At the PET-MAD-S 1.6 (machine-learned potential) level, Ag4InGe in P-6m2 shows a volume of 19 Å³ per atom.
At the Stillinger-Weber (force field) level, Zn3SSe2 in I-4m2 shows a volume of 22 Å³ per atom.
At the MACE-MPA-0 (machine-learned potential) level, MoFe in P4/mmm shows a volume of 14 Å³ per atom.
According to DFT-PBE, germanium-IV ((111)-plane biaxial strain: -3%) has a volume of 21 Å³ per atom. In the lab, unstrained Ge (Fd-3m) shows a volume of 22.64 Å³/atom (298 K, diffraction).
At the DFT-PBE level, CdZnV2S7 in C2 shows a volume of 24 Å³ per atom.
At the DFT-r2SCAN level, chalcopyrite copper gallium sulfide ((100)-plane biaxial strain: -1.2%) shows a volume of 18 Å³ per atom. In experiments on unstrained CuGaS2 (I-42d), the volume is 18.75 Å³/atom (diffraction).
At the Tersoff (force field) level, SiGe in Cm (+1.6% biaxial strain in the (001) plane) shows a volume of 22 Å³ per atom.
According to PET-MAD-S 1.6+D3(BJ) (machine-learned potential), Cd7S5Se2 in R3m (+2% uniaxial strain along [1-100]) has a volume of 26 Å³ per atom.
According to DFT-r2SCAN, zinc aluminate spinel ((001)-plane biaxial strain: +2.4%) has a volume of 10 Å³ per atom. Experiment gives unstrained ZnAl2O4 (Fd-3m) a volume of 9.44 Å³/atom (diffraction).
According to DFT (LDA), cubic niobium carbide has a volume of 11 Å³ per atom. When it is measured, the volume is 11.16 Å³/atom (diffraction).
According to MACE-MPA-0 (machine-learned potential), HfTa2NbO8 in Imm2 ([010] axis strained uniaxially by -1%) has a volume of 12 Å³ per atom.
According to PET-MAD-S 1.6 (machine-learned potential), B3As2Sb in Imm2 has a volume of 15 Å³ per atom.
According to DFT-PBEsol, ordered Ga0.75Al0.25P in Pmm2 has a volume of 20 Å³ per atom.
According to vdW-DF-C09, alpha-Ti in P63/mmc (-0.8% biaxial strain in the (0001) plane) has a volume of 17 Å³ per atom. In experiments on unstrained Ti (P63/mmc), the volume is 17.66 Å³/atom (diffraction).
According to DFT-PBE, ordered Hf0.5Ti0.5O2 in Pmn21 has a volume of 12 Å³ per atom.
At the PET-MAD-S 1.6+D3(BJ) (machine-learned potential) level, tetradymite-type Sb2SeTe2 in R-3m ([0001] axis strained uniaxially by +1.2%) shows a volume of 31 Å³ per atom. When unstrained Sb2SeTe2 (R-3m) is measured, the volume is 30.32 Å³/atom (302 K, diffraction).
At the GFN1-xTB (tight binding) level, ordered WS0.75Se1.25 in Cm ((100)-plane biaxial strain: +0.75%) shows a volume of 18 Å³ per atom.
According to PET-OMat-S (machine-learned potential), Co2Ni2Al3 in R-3m ((0001)-plane biaxial strain: +2.4%) has a volume of 13 Å³ per atom.
At the PET-OMat-S (machine-learned potential) level, Pd4GeSi3 in R3 shows a volume of 15 Å³ per atom.
At the DFT-PBE level, Ta3SbO10 in P4mm shows a volume of 19 Å³ per atom.
At the PW91 level, CdCu3S4 in Amm2 shows a volume of 21 Å³ per atom.
According to DFT-PBEsol, Mn2CoNi in Pmmm has a volume of 11 Å³ per atom.
At the PBE+U level, EuNi3Ge2 in P6/mmm shows a volume of 16 Å³ per atom.
According to PET-OMat-S (machine-learned potential), CoNi4Si10 in R-3m ((0001)-plane biaxial strain: +1.2%) has a volume of 13 Å³ per atom.
At the DFT-r2SCAN level, AuTlTe2 in I-4m2 shows a volume of 31 Å³ per atom.
At the DFT-r2SCAN level, rock-salt HfN in Fm-3m shows a volume of 12 Å³ per atom. Experimentally, it has a volume of 11.53 Å³/atom (diffraction).
At the Stillinger-Weber (force field) level, CdS in P63mc (+1.5% biaxial strain in the (10-10) plane) shows a volume of 25 Å³ per atom. In the lab, unstrained CdS (F-43m) shows a volume of 24.81 Å³/atom (diffraction).
According to DFT-PBEsol, cubic RbCdF3 in Pm-3m has a volume of 17 Å³ per atom.
According to SevenNet-0 (machine-learned potential), Cd3SSe2 in P3m1 has a volume of 29 Å³ per atom.
According to DFT-PBE, ordered Zr0.25Ti0.75O2 in P-4m2 ((001)-plane biaxial strain: +2.4%) has a volume of 13 Å³ per atom.
According to DFT-PBEsol, NbVC in P3m1 has a volume of 12 Å³ per atom.
At the DFT-PBE level, ordered Sn0.5Si0.5O2 in Pmma (pressure: 4.5 GPa) shows a volume of 22 Å³ per atom.